Calculated properties

When CoCu2Fe2 (space group P2/m) is calculated with DFT (r2SCAN), the near-Fermi-level density of states (DOS, window half-width ≈ 0.4 eV) is 0.607 states/eV per atom, the degree of spin polarisation around E_F is -58.23 %, the Γ-point frequency of the computational cell's topmost phonon branch is 286.4 1/cm and the maximum local spin moment is 2.975 μB.

We ran hybrid DFT (HSE06) on AuTbY2Zn2 (space group P-3m1) and found that its near-Fermi-level density of states (DOS, window half-width ≈ 0.4 eV) is 0.566 states/eV per atom, its degree of spin polarisation around E_F is 6.25 % and its maximum local spin moment is 6.157 μB.

We ran hybrid DFT (HSE06) on C6NbTi5 (space group P-3m1) and found that its near-Fermi-level density of states (DOS, window half-width ≈ 0.4 eV) is 0.158 states/eV per atom.

When AlN6Y5 (space group Cmmm) (on the lattice of Sc5AlN6) is calculated with DFT (PBEsol), the near-Fermi-level density of states (DOS, window half-width ≈ 0.4 eV) is 0.104 states/eV per atom.

When Hf2N2Zr (space group C2/m) is calculated with r2SCAN+D3(BJ)-ATM, the near-Fermi-level density of states (DOS, window half-width ≈ 0.4 eV) is 0.349 states/eV per atom.

When GeSn3 (space group C2/m) is calculated with DFT (r2SCAN), the near-Fermi-level density of states (DOS, window half-width ≈ 0.4 eV) is 0.111 states/eV per atom.

We ran DFT (r2SCAN) on aluminum monotelluride (AlTe) (space group Fm-3m) and found that its near-Fermi-level density of states (DOS, window half-width ≈ 0.4 eV) is 0.365 states/eV per atom.

We ran mBEEF on STeW (space group F-43m) (on the lattice of SnSTe) and found that its near-Fermi-level density of states (DOS, window half-width ≈ 0.4 eV) is 0.830 states/eV per atom.

We ran hybrid DFT (HSE06) on Al2Pt (space group I4/mcm) (on the lattice of Al2Cu) and found that its near-Fermi-level density of states (DOS, window half-width ≈ 0.4 eV) is 0.274 states/eV per atom.

We ran HSEsol on Ru (space group Fm-3m) and found that its near-Fermi-level density of states (DOS, window half-width ≈ 0.4 eV) is 0.829 states/eV per atom.

When MnNb10Re (space group I4/mmm) is calculated with TM, the near-Fermi-level density of states (DOS, window half-width ≈ 0.4 eV) is 0.972 states/eV per atom.

We ran DFT (r2SCAN) on Ca2PdAuP2 (space group Amm2) (remark: doubtful) and found that its near-Fermi-level density of states (DOS, window half-width ≈ 0.4 eV) is 0.243 states/eV per atom.

We ran r2SCAN+SOC on AlRh (space group Cmmm) and found that its near-Fermi-level density of states (DOS, window half-width ≈ 0.4 eV) is 0.313 states/eV per atom.

When Ga2Mg2NP (space group Imma) is calculated with DFT (PBEsol), the near-Fermi-level density of states (DOS, window half-width ≈ 0.4 eV) is 0.237 states/eV per atom and the Γ-point frequency of the computational cell's topmost phonon branch is 684.6 1/cm.

When unstrained Mn3N2 (I4/mmm) is measured, the ordered moment is 3.4 μB (for Mn, 11 K, neutron powder diffraction). When eta-Mn3N2 (space group I4/mmm) (+1.5% biaxial strain in the (001) plane) is calculated with TM, the near-Fermi-level density of states (DOS, window half-width ≈ 0.4 eV) is 0.419 states/eV per atom and the maximum local spin moment is 3.456 μB.

We ran DFT (r2SCAN) on Al5InN4P2 (space group P3m1) (on the lattice of GaAl5N4P2) and found that its near-Fermi-level density of states (DOS, window half-width ≈ 0.4 eV) is 0.111 states/eV per atom.